Simulation summary

1. PbBrCl (P-62m, hexagonal): r2SCAN+rVV10 density ρ 6.69 g/cm³, ΔE vs. competing phases 14 meV/atom, cohesive energy 3.23 eV per atom
2. Li2Si3C3 (P3m1, trigonal): r²SCAN total magnetic moment per atom 0.00 μB/atom
3. MgNiH2 (P4/mmm, tetragonal): r²SCAN total magnetic moment per atom 0.00 μB/atom
4. GaPO4 (C2, monoclinic): r²SCAN cell volume per atom 16.9 Å³ per atom; vs expt.: GaPO4 (P3121): volume = 12.74 Å³/atom (293 K, diffraction)
5. CsHg4Cl5 (Cm, monoclinic): r2SCAN+rVV10 total magnetic moment per atom 0.00 μB/atom
6. Fe3VO6 (R3, rhombohedral): r²SCAN cell volume per atom 10.0 Å³ per atom
7. TiVO4 (Pca21): r2SCAN+U (remark: the magnetic order is undecided) largest site-resolved magnetic moment 0.88 μB, μ_0M 0.21 T, energetic preference for ferromagnetism over the lowest-lying alternative ordering 0.0 meV per magnetic atom
8. La2PHBr2 (P3m1, trigonal), without spin polarization: r2SCAN+rVV10 cell volume per atom 26.4 Å³ per atom
9. GeS (R3m): PBE theoretical E_g (direct) 0.52 eV; vs expt.: GeS (Pnma): smallest direct gap = 1.59 eV (single crystal, 295 K, photoreflectance)
10. Na3CrF6 (P-31c): r2SCAN+U (remark: the magnetic order is undecided) largest site-resolved magnetic moment 2.41 μB, μ_0M 0.26 T, energetic preference for ferromagnetism over the lowest-lying alternative ordering 0.0 meV per magnetic atom
11. NbNiP (Pnma, orthorhombic): r²SCAN rigidity modulus 105 GPa, Young's modulus 273 GPa
12. TiCoGa (P-62m): PBE total magnetic moment per atom 0.03 μB/atom
13. CoFe3Sc2O8 (Imm2, orthorhombic): r2SCAN+U density ρ 4.62 g/cm³, ΔE vs. competing phases 41 meV/atom
14. Bi2Ti2O5Se2 (I4/mmm, tetragonal): HSE06 theoretical E_g (direct) 2.07 eV, density ρ 6.46 g/cm³, ΔE vs. competing phases 113 meV/atom
15. LaSCl (Pnma): PBE cell volume per atom 24.2 Å³ per atom; vs expt.: LaSCl (Pbcm): volume = 28.01 Å³/atom (diffraction)
16. SrBe3O4 (P-62c, hexagonal): DD-r2SCANH with spin-orbit coupling lowest direct band-to-band transition energy minus band gap in DD-r2SCANH 0.00 eV
17. Tm3AuN (Cmcm, orthorhombic): r²SCAN formation energy from the elements -1.22 eV per atom
18. LaPt (Cmcm, orthorhombic), without spin polarization: r²SCAN density ρ 10.96 g/cm³, cohesive energy 6.08 eV per atom, DOS at E_F 0.741 per eV per atom
19. Li2CrMoO4 (Pmc2_1, orthorhombic): r2SCAN+rVV10 largest site-resolved magnetic moment 1.89 μB, μ_0M 0.13 T, magnitude of the spin polarisation P at the Fermi energy 8 %
20. Cs2Zn3TeS3 (C2, monoclinic): HSEsol cell volume per atom 27.5 Å³ per atom
21. YNi3Sn2 (P-62m, hexagonal): r²SCAN formation energy from the elements -0.44 eV per atom
22. Co2AsO3(AsO4) (P1, triclinic): r2SCAN+U largest site-resolved magnetic moment 2.91 μB, μ_0M 0.00 T, energetic preference for ferromagnetism over the lowest-lying alternative ordering -33 meV per magnetic atom
23. NaIO4 (P-1, triclinic): PBE theoretical band-gap energy 2.55 eV
24. NaAgHgCl5 (Cc): r2SCAN+rVV10 largest site-resolved magnetic moment 0.22 μB, μ_0M 0.00 T, energetic preference for ferromagnetism over the lowest-lying alternative ordering -13 meV per magnetic atom
25. CsMn2P2 (I4/mmm, tetragonal): PBE theoretical band-gap energy 0.00 eV
26. NaLi3MnH6 (R-3m, rhombohedral): r²SCAN formation energy from the elements -0.30 eV per atom
27. CsK3Pd2H4 (P4/mmm, tetragonal): r²SCAN formation energy from the elements -0.29 eV per atom
28. Mn3Ru (I4/mmm, tetragonal): r²SCAN density ρ 7.94 g/cm³, cohesive energy 4.13 eV per atom, DOS at E_F 0.494 per eV per atom
29. Nb2Rh6B (P4/mmm, tetragonal): r²SCAN density ρ 10.81 g/cm³, cohesive energy 6.25 eV per atom, DOS at E_F 0.554 per eV per atom
30. GdPdIn (P-62m): PBE theoretical band-gap energy 0.00 eV
31. Na3Mn2O5 (P-1, triclinic): r2SCAN+U formation energy from the elements -1.95 eV per atom
32. Lu4Pt3Sb4 (P-43m, cubic): r2SCAN+rVV10 density ρ 11.31 g/cm³, ΔE vs. competing phases 53 meV/atom, cohesive energy 5.59 eV per atom, DOS at E_F 0.09 per eV per atom